Relaxed structures from a DFT study of Hf on C's site in Si2CN4 (Aea2)

They can include metastable forms and reference structures, such as a clean host or a free molecule. Learned potentials proposed many of the starting structures, and made any amorphous part.

A periodic cell (C11HfN48Si24, charge +2), relaxed in HSE06 with forces of up to 0.17 eV/Å left:
84
Lattice="10.9346 0 0 5.4673 -6.963 -7.2743 5.4673 6.963 -7.2743" pbc="T T T"
C 16.206 0.117 -14.327
N 13.631 -1.094 -12.13
N 19.372 -1.11 -11.972
C 19.177 0.072 -11.951
N 18.985 1.256 -11.888
C 13.646 0.094 -11.779
N 13.611 1.264 -11.617
Si 7.646 -4.11 -9.777
Si 13.122 -4.134 -9.676
Si 10.37 -2.808 -9.71
Si 15.874 -2.843 -9.673
Si 11.393 2.829 -9.665
Si 16.893 2.774 -9.73
Si 8.657 4.156 -9.699
Si 14.16 4.176 -9.655
N 10.678 -1.161 -9.479
C 16.461 -0.058 -9.471
N 16.577 1.133 -9.504
N 16.35 -1.252 -9.396
C 10.825 0.03 -9.447
N 10.968 1.222 -9.37
N 17.071 -3.907 -8.965
N 14.345 -3.155 -8.951
N 7.472 3.147 -8.953
N 15.654 3.686 -8.955
N 10.185 3.878 -8.953
N 11.606 -3.745 -8.944
N 8.869 -3.242 -8.939
N 12.915 3.196 -8.95
Si 6.065 -4.298 -7.268
Si 11.474 -4.057 -7.267
Si 8.724 -2.831 -7.272
Si 14.237 -2.806 -7.272
Si 7.638 2.728 -7.29
Si 13.049 2.821 -7.279
Si 15.833 3.971 -7.286
Si 10.297 4.262 -7.287
N 6.468 -5.99 -7.044
N 11.163 -5.742 -7.01
N 8.321 -1.211 -7.044
N 14.026 -1.137 -7.001
C 8.247 -0.02 -7.042
C 13.665 0.013 -7.02
N 8.191 1.182 -6.99
N 13.309 1.165 -6.995
N 10.181 5.982 -7.048
Hf 7.517 6.219 -7.009
N 5.792 5.368 -6.886
N 8.725 3.903 -6.554
N 7.539 -3.809 -6.469
N 12.964 -3.695 -6.519
N 15.704 -3.392 -6.52
N 10.231 -3.151 -6.507
N 6.101 2.967 -6.52
N 11.548 3.354 -6.539
N 14.31 3.754 -6.541
Si 13.111 -4.09 -4.853
Si 4.93 -2.87 -4.872
Si 11.399 2.924 -4.876
Si 14.185 4.204 -4.885
Si 7.668 -4.061 -4.768
Si 10.39 -2.729 -4.835
Si 5.945 2.746 -4.801
Si 8.65 4.163 -4.823
N 5.374 -1.245 -4.732
C 10.911 0.095 -4.665
N 11.04 1.289 -4.659
N 10.792 -1.099 -4.622
C 5.5 -0.059 -4.628
N 5.63 1.126 -4.472
N 6.123 -3.817 -4.07
N 11.592 -3.738 -4.104
N 3.384 -3.091 -4.1
N 8.862 -3.057 -4.077
N 7.458 3.206 -4.08
N 12.904 3.318 -4.129
N 4.729 3.751 -4.103
N 10.173 3.87 -4.104
N 2.653 1.166 -2.558
C 2.677 0.011 -2.331
N 8.033 1.204 -2.16
C 8.215 0.02 -2.114
N 8.398 -1.163 -2.01
N 2.663 -1.169 -1.917

A periodic cell (C11HfN48Si24, charge +1, net moment 1 μB), relaxed in HSE06 with forces of up to 0.14 eV/Å left:
84
Lattice="10.9346 0 0 5.4673 -6.963 -7.2743 5.4673 6.963 -7.2743" pbc="T T T"
C 16.269 0.104 -14.313
N 13.587 -1.075 -12.139
N 19.384 -1.123 -11.997
C 19.184 0.059 -11.967
N 18.982 1.242 -11.891
C 13.638 0.12 -11.825
N 13.632 1.293 -11.662
Si 7.643 -4.104 -9.768
Si 13.126 -4.143 -9.682
Si 10.381 -2.824 -9.723
Si 15.869 -2.836 -9.672
Si 11.394 2.831 -9.672
Si 16.893 2.776 -9.727
Si 8.647 4.157 -9.683
N 16.61 1.123 -9.559
Si 14.172 4.162 -9.636
N 10.702 -1.172 -9.519
C 16.461 -0.059 -9.48
C 10.838 0.02 -9.485
N 16.32 -1.246 -9.364
N 10.972 1.213 -9.411
N 17.075 -3.874 -8.96
N 10.18 3.864 -8.951
N 11.613 -3.752 -8.941
N 8.879 -3.236 -8.943
N 14.344 -3.162 -8.949
N 7.463 3.146 -8.94
N 12.91 3.189 -8.943
N 15.648 3.641 -8.938
Si 6.074 -4.278 -7.257
Si 11.473 -4.065 -7.261
Si 8.734 -2.806 -7.277
Si 14.237 -2.813 -7.269
Si 7.633 2.719 -7.27
Si 13.037 2.804 -7.272
Si 15.865 3.939 -7.254
Si 10.291 4.25 -7.282
N 8.36 -1.174 -7.102
C 8.334 0.018 -7.078
N 6.38 -5.942 -7.04
N 11.181 -5.733 -6.992
N 14.016 -1.146 -7.008
C 13.633 -0.005 -7.032
N 13.245 1.136 -7.013
N 8.335 1.22 -7.01
N 10.328 5.946 -7.037
Hf 7.289 6.246 -7.02
N 5.644 5.41 -6.94
N 8.714 3.918 -6.555
N 7.534 -3.721 -6.464
N 12.966 -3.697 -6.513
N 15.704 -3.368 -6.518
N 10.239 -3.133 -6.506
N 6.083 2.825 -6.525
N 11.533 3.325 -6.533
N 14.312 3.691 -6.532
Si 4.923 -2.862 -4.871
Si 11.39 2.933 -4.864
Si 14.193 4.182 -4.896
Si 13.114 -4.099 -4.849
Si 7.673 -4.033 -4.785
Si 10.396 -2.723 -4.83
Si 5.956 2.705 -4.811
Si 8.634 4.193 -4.834
N 5.346 -1.234 -4.74
N 10.804 -1.091 -4.625
C 5.508 -0.061 -4.563
C 10.908 0.107 -4.642
N 11.022 1.302 -4.61
N 5.673 1.108 -4.33
N 6.127 -3.795 -4.071
N 11.598 -3.731 -4.101
N 3.384 -3.101 -4.086
N 8.87 -3.045 -4.066
N 7.461 3.209 -4.083
N 12.9 3.321 -4.122
N 4.735 3.724 -4.112
N 10.164 3.899 -4.107
N 2.649 1.172 -2.544
C 2.674 0.016 -2.311
N 8.057 1.199 -2.167
C 8.227 0.012 -2.111
N 8.393 -1.174 -2.007
N 2.653 -1.166 -1.915

A periodic cell (C11HfN48Si24), relaxed in HSE06 with forces of up to 0.12 eV/Å left:
84
Lattice="10.9346 0 0 5.4673 -6.963 -7.2743 5.4673 6.963 -7.2743" pbc="T T T"
C 16.396 -0.001 -14.307
Hf 10.933 0.001 -12.848
N 19.816 -1 -12.047
N 12.98 1.002 -12.049
C 13.598 -0.061 -11.937
C 19.198 0.062 -11.933
N 14.061 -1.146 -11.817
N 18.735 1.147 -11.811
Si 13.175 -4.158 -9.697
Si 7.678 -4.099 -9.703
Si 10.439 -2.86 -9.711
Si 15.892 -2.831 -9.699
Si 16.9 2.836 -9.697
Si 11.42 2.858 -9.71
Si 14.178 4.104 -9.702
Si 8.686 4.162 -9.696
N 10.868 -1.202 -9.585
C 10.933 -0.001 -9.55
N 10.997 1.199 -9.571
N 16.277 -1.19 -9.541
C 16.396 0.003 -9.543
N 16.515 1.196 -9.522
N 8.919 -3.156 -8.953
N 12.939 3.158 -8.954
N 11.652 -3.803 -8.94
N 17.107 -3.767 -8.939
N 14.371 -3.166 -8.949
N 7.486 3.176 -8.948
N 10.206 3.8 -8.941
N 15.685 3.774 -8.94
Si 11.469 -4.149 -7.266
Si 8.718 -2.826 -7.275
Si 14.173 -2.76 -7.283
Si 7.682 2.762 -7.285
Si 13.141 2.828 -7.276
Si 10.39 4.146 -7.268
Si 5.89 -4.107 -7.242
Si 15.967 4.11 -7.242
N 13.555 -1.19 -7.112
C 8.303 -0.008 -7.085
C 13.555 0.009 -7.083
N 8.294 1.19 -7.126
N 11.067 -5.772 -6.995
N 8.336 -1.204 -7.005
N 13.531 1.206 -7.015
N 10.79 5.771 -7.006
N 5.25 -5.53 -6.752
N 5.674 5.534 -6.756
N 15.721 -2.888 -6.553
N 6.136 2.89 -6.553
N 7.488 -3.785 -6.548
N 12.994 -3.803 -6.523
N 10.242 -3.175 -6.529
N 11.617 3.174 -6.529
N 8.865 3.801 -6.524
N 14.37 3.787 -6.549
Si 7.574 -4.172 -4.894
Si 10.347 -2.814 -4.851
Si 4.881 -2.745 -4.85
Si 6.042 2.745 -4.851
Si 11.512 2.814 -4.851
Si 14.283 4.173 -4.894
Si 13.082 -4.112 -4.847
Si 8.774 4.113 -4.849
N 10.563 -1.147 -4.591
C 10.93 0 -4.61
N 11.297 1.146 -4.593
N 5.101 -1.14 -4.39
C 5.465 0 -4.429
N 5.83 1.139 -4.386
N 6.115 -3.715 -4.104
N 11.6 -3.716 -4.093
N 8.87 -3.343 -4.096
N 3.4 -3.233 -4.09
N 7.521 3.238 -4.09
N 12.987 3.348 -4.097
N 4.806 3.71 -4.104
N 10.256 3.715 -4.094
N 8.295 -1.22 -2.286
C 2.714 0.026 -2.265
C 8.213 -0.021 -2.266
N 2.619 1.223 -2.292
N 2.828 -1.169 -2.213
N 8.111 1.176 -2.223

A periodic cell (C11HfN48Si24, charge -1, net moment 1 μB), relaxed in HSE06:
84
Lattice="10.9346 0 0 5.4673 -6.963 -7.2743 5.4673 6.963 -7.2743" pbc="T T T"
C 16.36 0.007 -14.293
N 19.562 -1.047 -12.473
C 19.207 0.061 -12.066
C 13.644 -0.006 -11.866
N 13.779 -1.2 -11.846
N 13.533 1.191 -11.813
N 18.899 1.171 -11.781
Si 13.158 -4.274 -9.663
Si 7.676 -4.064 -9.713
Si 10.441 -2.819 -9.7
Si 15.844 -2.837 -9.688
Si 16.974 2.741 -9.721
Si 11.443 2.851 -9.714
Si 14.248 4.146 -9.661
Si 8.708 4.19 -9.688
N 16.881 1.063 -9.555
N 10.778 -1.171 -9.475
C 16.451 -0.054 -9.515
C 10.932 0.021 -9.494
N 11.073 1.211 -9.467
N 16.038 -1.174 -9.442
N 17.127 -3.694 -8.951
N 12.939 3.237 -8.962
N 15.671 3.486 -8.952
N 11.637 -3.805 -8.936
N 14.356 -3.255 -8.939
N 8.925 -3.164 -8.944
N 7.514 3.198 -8.94
N 10.223 3.809 -8.945
Si 5.914 -4.168 -7.271
Si 11.458 -4.147 -7.26
Si 8.712 -2.849 -7.261
Si 14.197 -2.842 -7.278
Si 7.723 2.744 -7.281
Si 13.11 2.773 -7.315
Si 15.976 3.911 -7.29
Si 10.383 4.148 -7.265
Hf 15.118 6.732 -7.267
N 13.371 1.116 -7.175
N 8.344 1.167 -7.171
N 16.153 -5.619 -7.064
N 13.621 -1.262 -7.068
C 13.513 -0.071 -7.141
C 8.319 -0.03 -7.098
N 5.546 5.446 -7.076
N 11.044 -5.767 -6.975
N 8.314 -1.225 -6.987
N 10.76 5.779 -6.999
N 7.498 -3.823 -6.531
N 12.997 -3.849 -6.513
N 10.248 -3.165 -6.511
N 15.735 -2.984 -6.533
N 6.185 2.827 -6.515
N 11.624 3.2 -6.527
N 14.401 3.582 -6.542
N 8.875 3.779 -6.508
Si 7.658 -4.149 -4.852
Si 14.284 4.155 -4.948
Si 13.122 -4.11 -4.833
Si 4.932 -2.783 -4.85
Si 10.384 -2.773 -4.838
Si 6.021 2.736 -4.811
Si 11.495 2.881 -4.843
Si 8.703 4.134 -4.831
N 10.775 -1.133 -4.62
C 11.008 0.045 -4.611
N 11.26 1.22 -4.563
N 5.29 -1.186 -4.434
C 5.441 -0.002 -4.412
N 5.573 1.186 -4.312
N 6.138 -3.776 -4.113
N 11.612 -3.758 -4.104
N 3.415 -3.176 -4.091
N 8.861 -3.121 -4.098
N 7.539 3.101 -4.073
N 12.987 3.387 -4.1
N 4.818 3.805 -4.116
N 10.235 3.789 -4.101
C 8.198 -0.083 -2.45
C 2.721 0.056 -2.264
N 2.576 1.245 -2.313
N 2.887 -1.134 -2.204
N 8.057 1.081 -1.954
N 8.715 -1.154 -1.88

A periodic cell (C11HfN48Si24, charge -2), relaxed in HSE06 with forces of up to 0.15 eV/Å left:
84
Lattice="10.9346 0 0 5.4673 -6.963 -7.2743 5.4673 6.963 -7.2743" pbc="T T T"
C 16.396 0.009 -14.318
N 19.087 1.114 -12.206
N 13.771 -1.233 -11.893
C 13.634 -0.038 -11.931
N 13.501 1.154 -11.91
C 19.175 -0.001 -11.65
N 19.343 -1.12 -11.312
Si 7.756 -4.008 -9.796
Si 11.483 2.853 -9.762
Si 14.172 4.277 -9.756
Si 10.512 -2.801 -9.726
Si 15.931 -2.759 -9.726
Si 16.917 2.935 -9.681
Si 8.756 4.214 -9.741
Si 13.253 -4.303 -9.646
C 10.977 0.025 -9.552
N 10.984 1.225 -9.636
N 16.191 -1.082 -9.511
C 16.374 0.101 -9.487
N 10.96 -1.172 -9.43
N 16.551 1.291 -9.424
N 11.704 -3.816 -8.97
N 17.203 -3.648 -8.995
N 14.42 -3.155 -8.985
N 8.996 -3.133 -8.965
N 12.993 3.19 -8.997
N 7.526 3.267 -8.974
N 10.262 3.819 -8.982
N 15.708 3.925 -8.934
N 12.955 0.926 -7.434
Si 13.09 2.63 -7.355
Si 6.045 -4.213 -7.342
Si 11.521 -4.149 -7.304
Si 8.796 -2.791 -7.297
Si 14.278 -2.826 -7.306
Si 7.667 2.879 -7.301
Si 10.427 4.14 -7.298
N 5.551 -5.772 -7.186
C 13.412 -0.152 -7.2
Si 15.664 4.044 -7.188
Hf 14.737 -6.496 -7.053
C 8.221 0.036 -7.096
N 7.985 1.213 -7.126
N 11.103 -5.767 -6.99
N 8.454 -1.142 -7.034
N 10.762 5.786 -7.026
N 13.828 -1.247 -6.931
N 13.07 -3.85 -6.562
N 7.584 -3.774 -6.57
N 10.331 -3.147 -6.551
N 15.797 -3.117 -6.569
N 11.644 3.19 -6.563
N 14.429 3.072 -6.461
N 6.206 3.31 -6.522
N 8.927 3.77 -6.533
N 15.073 5.425 -6.344
Si 14.386 4.294 -5.062
Si 7.726 -4.151 -4.9
Si 13.188 -4.169 -4.868
Si 4.985 -2.792 -4.897
Si 10.457 -2.786 -4.871
Si 6.065 2.831 -4.86
Si 11.566 2.89 -4.868
Si 8.759 4.105 -4.843
C 5.484 0.011 -4.651
N 5.7 1.185 -4.701
N 5.237 -1.161 -4.566
N 10.847 -1.148 -4.639
C 11.024 0.043 -4.635
N 11.22 1.229 -4.602
N 6.219 -3.733 -4.151
N 13.056 3.361 -4.176
N 11.684 -3.763 -4.11
N 3.477 -3.222 -4.121
N 8.969 -3.228 -4.131
N 7.612 3.053 -4.083
N 4.866 3.787 -4.1
N 10.303 3.828 -4.129
N 8.219 -1.07 -2.598
N 2.925 -1.107 -2.274
C 2.783 0.092 -2.321
N 2.653 1.282 -2.339
C 8.536 -0.169 -1.725
N 8.247 1.156 -1.685

A periodic cell (C11HfN48Si24, charge -3, net moment 1 μB), relaxed in HSE06:
84
Lattice="10.9346 0 0 5.4673 -6.963 -7.2743 5.4673 6.963 -7.2743" pbc="T T T"
C 16.384 0.035 -14.34
N 19.106 1.052 -12.399
N 13.771 -1.23 -11.877
C 13.639 -0.034 -11.922
N 13.515 1.16 -11.903
C 19.089 0.071 -11.474
N 19.266 -1.152 -11.432
Si 7.747 -4.025 -9.802
Si 11.481 2.864 -9.759
Si 8.742 4.187 -9.756
Si 14.182 4.295 -9.752
Si 10.493 -2.797 -9.737
Si 15.933 -2.768 -9.728
Si 16.918 2.905 -9.689
Si 13.25 -4.308 -9.639
N 11.007 1.234 -9.616
N 16.196 -1.092 -9.521
C 10.96 0.034 -9.549
C 16.37 0.091 -9.474
N 10.919 -1.162 -9.43
N 16.509 1.283 -9.37
N 11.699 -3.794 -8.981
N 17.2 -3.652 -8.99
N 8.991 -3.159 -8.962
N 14.417 -3.149 -8.992
N 7.523 3.245 -8.971
N 12.989 3.211 -9
N 10.253 3.823 -8.983
N 15.721 3.916 -8.944
N 12.97 0.965 -7.402
Si 13.074 2.673 -7.354
Si 6.042 -4.216 -7.335
Si 11.52 -4.122 -7.315
Si 8.792 -2.802 -7.299
Si 14.277 -2.812 -7.312
Si 7.678 2.863 -7.301
Si 10.415 4.164 -7.299
N 5.601 -5.775 -7.169
C 13.461 -0.108 -7.208
Si 15.711 4.046 -7.195
C 8.248 0.03 -7.103
N 8.052 1.213 -7.115
Hf 14.807 -6.583 -6.976
N 11.064 -5.738 -7.031
N 8.446 -1.153 -7.048
N 13.924 -1.191 -6.981
N 10.756 5.809 -7.04
N 7.579 -3.763 -6.559
N 13.03 -3.756 -6.561
N 15.791 -3.118 -6.568
N 11.621 3.203 -6.563
N 10.319 -3.142 -6.549
N 6.205 3.235 -6.527
N 14.392 3.187 -6.48
N 8.913 3.792 -6.535
N 15.29 5.443 -6.336
Si 14.389 4.392 -5.063
Si 13.203 -4.252 -4.909
Si 7.728 -4.143 -4.894
Si 4.968 -2.812 -4.896
Si 10.476 -2.812 -4.865
Si 6.055 2.821 -4.851
Si 11.568 2.882 -4.865
Si 8.753 4.104 -4.838
N 5.68 1.174 -4.664
N 5.217 -1.174 -4.558
N 10.883 -1.174 -4.629
C 5.465 -0.002 -4.629
C 11.025 0.024 -4.643
N 11.185 1.214 -4.63
N 13.059 3.304 -4.177
N 11.688 -3.818 -4.118
N 6.219 -3.731 -4.148
N 3.47 -3.26 -4.125
N 8.972 -3.22 -4.126
N 7.608 3.048 -4.085
N 4.863 3.795 -4.108
N 10.297 3.817 -4.13
N 8.233 -1.052 -2.584
N 2.899 -1.134 -2.29
C 2.763 0.068 -2.316
N 2.638 1.258 -2.314
C 8.506 -0.158 -1.675
N 8.226 1.164 -1.665

A periodic cell (C11HfN48Si24, charge -4), relaxed in HSE06:
84
Lattice="10.9346 0 0 5.4673 -6.963 -7.2743 5.4673 6.963 -7.2743" pbc="T T T"
Hf 12.209 -0.075 -14.301
C 16.404 -0.013 -14.343
C 13.467 0.047 -12.359
N 19.334 -1.212 -11.952
C 19.147 -0.029 -11.929
N 18.93 1.151 -11.838
N 13.898 -1.051 -11.741
N 13.587 1.223 -11.744
Si 7.669 -4.215 -9.665
Si 13.148 -4.151 -9.72
Si 10.406 -2.854 -9.724
Si 15.85 -2.784 -9.703
Si 11.426 2.819 -9.731
Si 16.942 2.814 -9.698
Si 14.19 4.109 -9.686
Si 8.7 4.291 -9.686
N 10.808 -1.212 -9.54
C 10.947 -0.02 -9.546
C 16.394 0.009 -9.464
N 11.065 1.172 -9.485
N 16.732 1.157 -9.479
N 16.091 -1.142 -9.375
N 17.113 -3.64 -8.959
N 8.905 -3.156 -8.959
N 11.637 -3.792 -8.941
N 14.353 -3.215 -8.939
N 7.488 3.234 -8.946
N 12.921 3.194 -8.944
N 15.658 3.646 -8.938
N 10.207 3.747 -8.946
Si 11.469 -4.157 -7.268
Si 5.95 -4.073 -7.273
Si 8.741 -2.802 -7.288
Si 14.176 -2.829 -7.276
Si 7.676 2.818 -7.287
Si 13.067 2.792 -7.28
Si 10.35 4.139 -7.288
N 8.336 1.251 -7.152
Si 15.905 3.999 -7.231
N 13.573 -1.248 -7.095
N 8.5 -1.136 -7.051
C 13.479 -0.055 -7.115
C 8.397 0.055 -7.123
N 13.35 1.134 -7.088
N 10.821 5.759 -7.061
N 11.084 -5.786 -7.027
N 5.472 -5.583 -6.978
N 5.523 5.44 -6.822
N 12.989 -3.838 -6.514
N 7.497 -3.651 -6.515
N 10.259 -3.182 -6.52
N 15.701 -2.961 -6.539
N 6.121 2.814 -6.541
N 11.566 3.175 -6.513
N 14.334 3.632 -6.516
N 8.829 3.863 -6.527
Si 7.668 -4.197 -4.863
Si 14.202 4.088 -4.872
Si 13.144 -4.165 -4.828
Si 4.912 -2.789 -4.846
Si 10.385 -2.814 -4.838
Si 6.029 2.75 -4.831
Si 11.431 2.86 -4.819
Si 8.679 4.334 -4.833
N 5.307 -1.173 -4.552
N 10.801 -1.176 -4.62
C 10.931 0.019 -4.614
N 11.045 1.212 -4.585
C 5.508 -0.004 -4.454
N 5.755 1.162 -4.312
N 11.614 -3.781 -4.104
N 6.139 -3.743 -4.106
N 3.406 -3.185 -4.094
N 8.865 -3.118 -4.102
N 7.519 3.221 -4.102
N 12.946 3.204 -4.089
N 4.77 3.707 -4.111
N 10.212 3.831 -4.104
N 3.073 -1.06 -2.283
C 8.235 -0.017 -2.18
N 2.648 1.188 -2.226
N 8.048 1.168 -2.229
N 8.405 -1.203 -2.106
C 2.425 -0.03 -1.756

A periodic cell (C11HfN48Si24, charge +2), relaxed in DD-RSH-CAM with forces of up to 0.15 eV/Å left:
84
Lattice="10.9346 0 0 5.4673 -6.963 -7.2743 5.4673 6.963 -7.2743" pbc="T T T"
C 16.252 0.109 -14.339
N 13.683 -1.046 -12.196
N 19.391 -1.114 -12.053
C 19.179 0.059 -11.981
N 18.968 1.228 -11.877
C 13.649 0.136 -11.84
N 13.571 1.291 -11.651
Si 7.659 -4.089 -9.74
Si 13.124 -4.127 -9.659
Si 10.375 -2.785 -9.68
Si 16.908 2.764 -9.723
Si 11.386 2.85 -9.682
Si 8.665 4.192 -9.694
Si 14.129 4.177 -9.672
Si 15.886 -2.861 -9.642
N 10.685 -1.137 -9.496
C 16.449 -0.051 -9.455
C 10.832 0.046 -9.492
N 16.645 1.127 -9.456
N 10.976 1.232 -9.453
N 16.255 -1.225 -9.415
N 15.621 3.649 -8.964
N 17.1 -3.88 -8.929
N 11.618 -3.715 -8.921
N 8.881 -3.21 -8.912
N 14.372 -3.217 -8.918
N 7.463 3.208 -8.938
N 12.893 3.212 -8.933
N 10.175 3.862 -8.938
Si 7.705 2.783 -7.301
Si 13.004 2.754 -7.282
Si 15.695 3.902 -7.323
Si 10.331 4.252 -7.278
Si 6.105 -4.399 -7.243
Si 11.463 -4.057 -7.249
Si 14.251 -2.863 -7.247
Si 8.719 -2.804 -7.245
N 6.387 -6.081 -7.106
N 8.389 -1.149 -7.069
C 8.196 0.014 -7.05
C 13.641 -0.045 -7.066
N 13.305 1.108 -7.073
N 10.323 5.949 -7.053
N 11.131 -5.728 -7.037
N 13.983 -1.188 -7.026
N 8.002 1.197 -6.983
Hf 7.372 6.236 -7.031
N 5.959 4.807 -6.624
N 12.96 -3.723 -6.497
N 15.72 -3.412 -6.506
N 10.232 -3.136 -6.489
N 6.195 3.269 -6.47
N 11.54 3.297 -6.519
N 14.267 3.662 -6.508
N 8.789 3.886 -6.527
N 7.522 -3.723 -6.45
Si 4.926 -2.841 -4.888
Si 14.17 4.19 -4.861
Si 13.121 -4.107 -4.837
Si 7.662 -4.024 -4.787
Si 10.399 -2.73 -4.823
N 5.272 -1.174 -4.759
C 5.476 -0.005 -4.756
Si 5.968 2.817 -4.755
Si 11.404 2.906 -4.845
Si 8.682 4.206 -4.813
N 5.681 1.177 -4.736
N 10.788 -1.101 -4.606
C 10.931 0.083 -4.637
N 11.085 1.267 -4.623
N 6.14 -3.724 -4.058
N 11.604 -3.735 -4.084
N 3.395 -3.105 -4.084
N 8.875 -3.068 -4.069
N 12.9 3.326 -4.094
N 4.71 3.743 -4.065
N 10.181 3.854 -4.075
N 7.467 3.278 -4.048
N 2.689 1.194 -2.532
C 2.697 0.048 -2.304
N 7.948 1.177 -2.225
C 8.189 0.014 -2.15
N 8.424 -1.155 -2.029
N 2.67 -1.133 -1.908

A periodic cell (C11HfN48Si24, charge +1, net moment 1 μB), relaxed in DD-RSH-CAM with forces of up to 0.17 eV/Å left:
84
Lattice="10.9346 0 0 5.4673 -6.963 -7.2743 5.4673 6.963 -7.2743" pbc="T T T"
C 16.306 0.073 -14.335
N 13.601 -1.08 -12.186
N 19.369 -1.134 -11.986
C 19.166 0.04 -11.966
C 13.628 0.11 -11.872
N 18.956 1.215 -11.903
N 13.584 1.275 -11.735
Si 13.128 -4.151 -9.679
Si 7.652 -4.082 -9.745
Si 10.393 -2.815 -9.715
Si 15.852 -2.826 -9.678
Si 11.403 2.836 -9.675
Si 16.897 2.782 -9.712
Si 8.653 4.148 -9.67
N 16.639 1.127 -9.554
Si 14.178 4.152 -9.636
N 10.71 -1.163 -9.519
C 10.867 0.02 -9.509
C 16.429 -0.039 -9.503
N 11.025 1.203 -9.466
N 16.219 -1.21 -9.423
N 17.093 -3.798 -8.945
N 11.625 -3.739 -8.929
N 8.899 -3.23 -8.93
N 14.353 -3.197 -8.93
N 7.454 3.172 -8.919
N 12.905 3.208 -8.926
N 15.638 3.618 -8.924
N 10.173 3.825 -8.93
Si 11.479 -4.088 -7.256
Si 8.758 -2.798 -7.267
Si 14.222 -2.817 -7.262
Si 7.63 2.731 -7.26
Si 13.053 2.803 -7.263
Si 10.314 4.219 -7.267
Si 6.073 -4.184 -7.249
Si 15.868 3.941 -7.247
N 8.423 -1.163 -7.103
C 8.338 0.018 -7.09
C 13.622 -0.01 -7.061
N 6.35 -5.846 -7.015
N 11.165 -5.751 -7.033
N 13.951 -1.158 -7.039
N 13.287 1.138 -7.047
N 8.283 1.209 -7.037
N 5.611 5.432 -6.992
N 10.43 5.903 -7.045
Hf 7.222 6.264 -7.037
N 7.533 -3.678 -6.459
N 12.969 -3.716 -6.501
N 15.703 -3.309 -6.499
N 10.247 -3.166 -6.496
N 6.097 2.86 -6.506
N 11.548 3.29 -6.516
N 14.323 3.678 -6.51
N 8.738 3.897 -6.55
Si 14.192 4.174 -4.881
Si 13.114 -4.118 -4.838
Si 7.671 -4.023 -4.792
Si 4.911 -2.841 -4.845
Si 10.401 -2.745 -4.828
Si 5.963 2.726 -4.806
Si 11.403 2.903 -4.85
Si 8.646 4.183 -4.84
N 5.262 -1.205 -4.673
N 10.774 -1.104 -4.637
C 5.473 -0.041 -4.552
C 10.916 0.081 -4.645
N 11.068 1.265 -4.608
N 5.678 1.121 -4.369
N 6.142 -3.751 -4.064
N 11.609 -3.727 -4.084
N 3.387 -3.139 -4.065
N 8.89 -3.092 -4.054
N 7.46 3.231 -4.07
N 12.909 3.303 -4.104
N 4.734 3.722 -4.096
N 10.163 3.856 -4.101
N 2.609 1.177 -2.454
C 2.68 0.022 -2.274
C 8.22 0.005 -2.152
N 8.025 1.181 -2.188
N 8.41 -1.17 -2.077
N 2.684 -1.162 -1.901

A periodic cell (C11HfN48Si24), relaxed in DD-RSH-CAM with forces of up to 0.12 eV/Å left:
84
Lattice="10.9346 0 0 5.4673 -6.963 -7.2743 5.4673 6.963 -7.2743" pbc="T T T"
C 16.396 0 -14.337
Hf 10.93 0 -12.887
N 19.777 -1.019 -12.057
N 13.017 1.02 -12.059
C 13.588 -0.058 -11.953
C 19.206 0.059 -11.952
N 13.991 -1.16 -11.849
N 18.803 1.161 -11.848
Si 13.171 -4.165 -9.684
Si 7.67 -4.106 -9.689
Si 10.434 -2.857 -9.702
Si 15.881 -2.824 -9.688
Si 16.912 2.827 -9.687
Si 11.425 2.858 -9.702
Si 14.188 4.108 -9.689
Si 8.689 4.167 -9.684
N 10.809 -1.187 -9.587
C 10.93 0.001 -9.554
N 11.051 1.189 -9.579
N 16.209 -1.174 -9.535
C 16.396 0.002 -9.54
N 16.583 1.178 -9.526
N 11.66 -3.775 -8.926
N 17.115 -3.724 -8.923
N 8.929 -3.192 -8.939
N 14.375 -3.192 -8.931
N 7.484 3.197 -8.932
N 12.929 3.194 -8.939
N 15.678 3.728 -8.924
N 10.199 3.776 -8.926
Si 11.476 -4.15 -7.26
Si 8.736 -2.826 -7.27
Si 14.175 -2.764 -7.275
Si 7.683 2.766 -7.276
Si 13.124 2.828 -7.271
Si 10.383 4.15 -7.26
Si 5.908 -4.077 -7.23
Si 15.951 4.078 -7.23
N 8.416 -1.189 -7.059
N 13.608 -1.181 -7.133
C 8.318 -0.005 -7.115
C 13.54 0.006 -7.115
N 8.247 1.182 -7.14
N 13.445 1.191 -7.066
N 11.115 -5.786 -7.032
N 10.743 5.786 -7.036
N 5.323 -5.519 -6.767
N 5.602 5.521 -6.77
N 12.983 -3.775 -6.506
N 7.487 -3.731 -6.524
N 10.24 -3.207 -6.511
N 15.707 -2.911 -6.533
N 6.152 2.913 -6.532
N 11.619 3.208 -6.511
N 14.372 3.732 -6.524
N 8.876 3.774 -6.506
Si 7.584 -4.157 -4.884
Si 14.275 4.158 -4.883
Si 13.096 -4.105 -4.839
Si 10.361 -2.821 -4.842
Si 4.887 -2.749 -4.839
Si 6.037 2.749 -4.839
Si 11.499 2.822 -4.842
Si 8.762 4.106 -4.839
N 10.623 -1.156 -4.622
C 10.93 0 -4.637
N 11.236 1.157 -4.622
C 5.463 0 -4.452
N 5.143 -1.144 -4.416
N 5.784 1.145 -4.412
N 6.124 -3.712 -4.091
N 11.611 -3.726 -4.081
N 8.879 -3.331 -4.081
N 3.407 -3.225 -4.075
N 7.516 3.227 -4.074
N 12.98 3.332 -4.082
N 4.801 3.712 -4.09
N 10.247 3.726 -4.082
N 8.363 -1.206 -2.273
C 2.703 0.025 -2.258
C 8.222 -0.022 -2.259
N 2.558 1.209 -2.274
N 2.866 -1.158 -2.221
N 8.062 1.161 -2.223
